Computed values

Q: What does PET-OMAD-S (machine-learned potential) give for a calcium-for-scandium substitution (CaSc) in ordered In0.5Sc0.5N [P4/mmm, tetragonal] (1 in 8)?
A: The energy of substitution is 2.38 eV.

Q: What does DFT-PBE give for a neutral oxygen monovacancy (VO) (site 1 of 4) in ordered Hf0.5Zr0.5O2 [Pc, monoclinic] (24-atom cell)?
A: The mean outward relaxation of the nearest neighbours around the defect is 0.002 Å and the largest atomic shift in the host crystal is 0.064 Å.

Task: estimate the DFT (LDA) result for the (100) surface of LaNi2SnSi [I4mm] (8.5 Å film) (remark: doubtful: it includes the strain energy of another functional's geometry).
Answer: surface formation energy 1.42 J/m^2

Q: What does SevenNet-l3i5 (machine-learned potential) give for MnVN2 [R-3m, rhombohedral] (remark: without LO-TO splitting)?
A: The highest-frequency Γ mode without LO–TO splitting is 586 1/cm.

Q: What does DFT-PBE give for a (100) slab of KMnP [P4/nmm, tetragonal] (5.7 Å film) (remark: not the ground state)?
A: The average nearest-neighbor distance is 2.584 Å, the vertical distance between the film's topmost and bottommost nuclei is 4.434 Å and the minimum nearest-neighbour distance is 2.213 Å.

Task: estimate the DFT-PBEsol result for a (110) slab of bcc Fe (10.0 Å film).
Answer: DOS near E_F (about ±0.2 eV) 1.188 states/eV per atom, spin polarisation in the vicinity of the Fermi level 10.55 % and largest local magnetic moment (spin contribution) 2.589 μB

Task: estimate the r2SCAN+D3(BJ) result for a (11-20) slab of Cd2Hg2SeTe3 [R3m, rhombohedral] (11.6 Å film) (remark: doubtful: it includes the strain energy of another functional's geometry).
Answer: surface formation energy 0.31 J/m^2

As measured, Cd (phase not stated) has a mean surface energy of 0.67 J/m² (573 K).
Task: estimate the DFT (LDA) result for a (101) slab of Cd [I4/mmm, tetragonal] (13.9 Å film) (remark: doubtful: it includes the strain energy of another functional's geometry).
Answer: surface formation energy 1.00 J/m^2

Task: estimate the DFT (r2SCAN) result for TaW2Mo [Cmm2, orthorhombic] (remark: doubtful: it includes the strain energy of another functional's geometry).
Answer: formation enthalpy -0.06 eV/atom

In experiments on SnS2 (P-3m1), the electron affinity is 4.16 eV (single crystal, 300 K, slight surface contamination, possible band bending, XPS and IPES).
Task: estimate the r2SCAN+D3(BJ) result for a freestanding sheet of 2H-SnS2 (2 layers).
Answer: EA 5.18 eV

Experimentally, BaTiO3 (R3m) has a volume of 12.84 Å³/atom (diffraction).
Task: estimate the SevenNet-0+D3(BJ) (machine-learned potential) result for rhombohedral BaTiO3.
Answer: volume 13.1 Å³ per atom

Task: estimate the DFT-PBEsol result for a (001) slab of orthorhombic PdSi (15.2 Å film).
Answer: surface formation energy 1.81 J/m^2

Q: What does DFT-PBEsol give for a sulfur-for-fluorine substitution (SF) (3-fold site) in PbCl2-type SrF2 (1 in 16)?
A: The a-axis length is 6.391 Å, the b lattice parameter is 3.834 Å, the cell length c is 7.484 Å, the ⟨d_NN⟩ (dopant site, 3-fold coordination) is 2.846 Å and the volumetric strain based on volume per atom is 5.133 %.

Task: estimate the DFT-PBEsol result for a gallium-for-chromium substitution (GaCr) in rhombohedral LaCrO3 (1 in 8).
Answer: a-axis length 5.485 Å, cell length c 13.14 Å, ⟨d_NN⟩ (dopant site, 6-fold coordination) 1.966 Å and volumetric strain based on volume per atom 0.454 %

Q: What does PW91 give for a (110) slab of gamma-CuBr (7.9 Å film) (remark: doubtful: the cells may differ in a second way, such as a distortion that only some of them made, so their differences needn't come from the stated change)?
A: The EA is 3.78 eV.

Q: What does PBEsol+D3(BJ) give for Ca2NF [R-3m]?
A: The theoretical minimum direct band gap is 1.853 eV.

Task: estimate the PBE+D3 result for a (010) slab of InGaAlAs3 (about 10 Å thick ({100} on the underlying tetragonal axes), with P for the outermost As).
Answer: EA 4.27 eV

Task: estimate the revTPSS result for Ca2MgP2O8 [R-3m, rhombohedral].
Answer: theoretical band gap E_g 4.96 eV

Task: estimate the DFT-PBEsol result for a zirconium-for-titanium substitution (ZrTi) in TiNiSi2 [P4/mmm, tetragonal] (1 in 8).
Answer: energy of substitution 0.31 eV

Task: estimate the DFT-PBE result for K2AgAs [Cmcm].
Answer: theoretical band gap E_g 1.06 eV

Q: What does DFT-PBEsol give for a (10-10) slab of AuCuSb2 [P-3m1, trigonal] (11.1 Å film)?
A: The surface formation energy is 0.53 J/m^2.

In experiments on MgO (Fm-3m), the ionisation energy is 6.7 eV (MIES).
Task: estimate the DFT-PBE result for a (001) slab of MgO (8.4 Å film).
Answer: ionization potential (IP) 5.11 eV

Q: What does DFT-PBEsol give for a (0001) slab of AuAg3 (about 7 Å thick, with Cu for the outermost Ag) (remark: doubtful)?
A: The DOS near E_F (about ±0.2 eV) is 0.438 states/eV per atom.

Task: estimate the optB86b-vdW result for a sheet of 3R-MoSSe [R3m] (3 layers) (remark: doubtful).
Answer: ionization potential (IP) 4.15 eV